Calculated properties

1. rhombohedral ordered Ta0.5Nb0.5C (11-20) in R-3m, No. 166, d_slab = 4.7 Å: PBE density of states within about 0.2 eV of the Fermi energy 0.553 states/eV per atom
2. trigonal Hf1 N3 Ti2 in P-3m1, No. 164, neutral titanium-on-hafnium antisite defect (Ti_Hf), supercell of 24 atoms: AM05 density of states within about 0.4 eV of the Fermi energy 0.394 states/eV per atom
3. In2GaSb3 in P3m1, neutral In vacancy (site 1 of 2), 24-atom cell: PBEsol average outward displacement of the defect's nearest neighbors -0.449 angstrom, maximum host-atom displacement 0.473 angstrom
4. rutile NiF2 in P42/mnm, neutral H interstitial, 24-atom cell: SCAN (remark: doubtful) total magnetization of the cell 0.379 μB, largest local magnetic moment (spin contribution) 1.716 μB
5. Sr3As4 in Fdd2, (010) surface, 4.4 Å film: SCAN (remark: doubtful: it includes the strain energy of another functional's geometry) surface formation energy 0.6 J/m2
6. monoclinic Nb1 S7 Se1 V1 W2 in Pm, No. 6: r2SCAN (remark: doubtful: it includes the strain energy of another functional's geometry) Nb2W2S7Se–V2W2S7Se mixing energy (Pm endmembers as reference) 10.04 meV per atom
7. monoclinic ordered Mg0.5Hg0.5I2 in P21/m, No. 11, sheet, 1 layer thick: PBEsol+D3(BJ) (remark: doubtful: it includes the strain energy of another functional's geometry) E_form -0.9 eV per atom
8. GaAl2PAs2 in P3m1: HSE06 theoretical largest gap near EF 1.963 eV, theoretical energy gap between occupied and unoccupied states 1.963 eV
9. rhombohedral Al1 Ga2 In2 Sb5 in R3m, No. 160: HSE06 theoretical VBM–CBM gap 0.3 eV
10. open-framework Si (Si24) in Cmcm: HSE06 theoretical minimum vertical band gap 1.117 eV; vs experiment: smallest direct gap 1.51 eV (single crystal, optical absorption)
11. tetragonal ZrO2: PBE (remark: doubtful: it includes the strain energy of another functional's geometry) E_form -3.4 eV per atom; vs experiment: ZrO2 (α, monoclinic, P21/c): formation enthalpy -263.04 kcal/mol (single crystal, 298.15 K)
12. cubic Laves phase CaIr2, neutral iridium-on-calcium antisite defect (Ir_Ca), supercell of 24 atoms: PBE density of states within about 0.4 eV of the Fermi energy 0.946 states/eV per atom
13. orthorhombic Al1 Bi1 Ni6 in Pmm2, No. 25: PBEsol theoretical VBM–CBM gap 0.0 eV
14. rock-salt ScN in Fm-3m, No. 225: PBE K0 193 GPa; vs experiment: bulk modulus 221 GPa (powder, synchrotron XRD in a diamond anvil cell to 53.9 GPa)
15. tetragonal ordered Mg0.5Cd0.5Se (110) in I-42d, No. 122, d_slab = 8.5 Å: PBE+D3(BJ) ionization energy 6.1 eV
16. cubic Co2 Mn1 Ti1 in Fm-3m, No. 225, neutral cobalt-on-manganese antisite defect (Co_Mn), 32-atom simulation cell, with respect to the elemental phases: LDA energy of formation 0.2 eV
17. trigonal ordered In0.5Ga0.5Se in P3m1, No. 156: r²SCAN+D3(BJ) unit-cell parameter a 3.880 angstrom, lattice constant c 33.12 angstrom
18. monoclinic ordered Sb2Se1.5S1.5 in P2/m, No. 10, sheet, thickness of 2 layers: PBE+D3(BJ) cleaving energy 0.4 J/m2
19. TiO2-II, nitrogen-on-oxygen substitution (N_O), 1 in every 16 substituted: r2SCAN total magnetization of the cell 1 μB, largest local magnetic moment (spin contribution) 0.624 μB
20. alpha-quartz GeO2 in P3221, No. 154: r2SCAN theoretical largest gap near EF 4.269 eV, theoretical energy gap between occupied and unoccupied states 4.269 eV; vs experiment: band gap 6.6 eV (hexagonal, quartz type)
21. TiTaAlC in P-3m1, (11-20) surface, 7.7 Å film: r2SCAN surface formation energy 2.8 J/m2
22. monoclinic Al5 In1 P6 in Cm, No. 8: PBEsol average distance between P and its 4 nearest neighbours 2.398 angstrom
23. monoclinic ordered Ge0.2Si0.8 in C2/m, No. 12, gallium-on-germanium substitution (Ga_Ge), 1 in every 6 substituted: PET-OMat-S (machine-learned potential) substitution energy E_sub 0.4 eV
24. tetragonal Al2 Ir1 in P4/mmm, No. 123, silver-on-iridium substitution (Ag_Ir), 1 in every 8 substituted: r2SCAN density of states within about 0.4 eV of the Fermi energy 0.324 states/eV per atom
25. tetragonal ordered Sr0.5Ca0.5Te (110) in P4/mmm, No. 123, d_slab = 12.9 Å: PBEsol ionization energy 4.6 eV
26. trigonal Ge1 Si5 in P-3m1, No. 164, neutral copper interstitial defect (Cu_i), supercell of 48 atoms: PBE maximum host-atom displacement 0.063 angstrom
27. rock-salt NaCl in Fm-3m, No. 225: TPSS Hill shear modulus 13.76 GPa, Hill Young's modulus EH 33.95 GPa, second-order elastic constant C11 44.34 GPa, second-order elastic constant C12 9.73 GPa, second-order elastic constant C44 11.79 GPa, Poisson's ratio (Voigt–Reuss–Hill average) 0.234; vs experiment: shear modulus 15 GPa (cubic, polycrystal, 293 K), Young's modulus 38 GPa (polycrystal, 298 K), C11 49.4 GPa (single crystal, 298 K, adiabatic), C12 13 GPa (B1 rocksalt, 300 K, earlier experiment), C44 13 GPa (rock-salt, 298 K), Poisson's ratio 0.25 (cubic, polycrystal, 293 K)
28. tetragonal ordered Zr0.5Ti0.5N (110) in P4/mmm, No. 123, d_slab = 4.4 Å: PBE average nearest-neighbor distance 2.122 angstrom, film thickness measured between the outermost atomic centers 2.265 angstrom, shortest interatomic distance 2.070 angstrom
29. tetragonal Pb1 Se5 Sn4 (110) in I4/mmm, No. 139, d_slab = 9.0 Å: PBE (remark: doubtful: it includes the strain energy of another functional's geometry) surface formation energy 0.2 J/m2
30. monoclinic C1 Ge1 Si6 in Cm, No. 8: r2SCAN E_form 0.2 eV per atom
31. 8H-SiC in P63mc, Al substituting for Si (site 1 of 4), 12.5% Al: LDA (remark: doubtful) total magnetization of the cell 0.004 μB, largest local magnetic moment (spin contribution) 0.003 μB
32. monoclinic ordered Mg0.25Zn0.75O (010) in Cm, No. 8, d_slab = 4.9 Å: PBE0@PBE (remark: doubtful: differences from other cells or methods may come from unequal k-meshes, smearings or other settings) theoretical VBM–CBM gap 4.4 eV; vs experiment: Mg0.25Zn0.75O (alloy, P63mc): band gap 3.83 eV (film, optical absorption)